DFT results

Crystal & Space group & Case & measured & Functional & Remark & Result \\
\hline
Ba & Im-3m & - & volume 63.44 Å³/atom (300 K, diffraction) & r2SCAN+D3(BJ)-ATM & - & volume 63.3 Å³ per atom \\
PdTe$_5$ & Cmmm & at a pressure of 1.5 GPa & - & r2SCAN-L & doubtful & density of states within about 0.2 eV of the Fermi level 0.361 states/eV per atom \\
BeCd2O3 & Imm2 & - & - & hybrid DFT (HSE06) & - & calculated band gap 1.95 eV \\
Sc$_2$IrCo & Fm$\bar{3}$m & - & - & HISS & - & calculated band gap 0.00 eV \\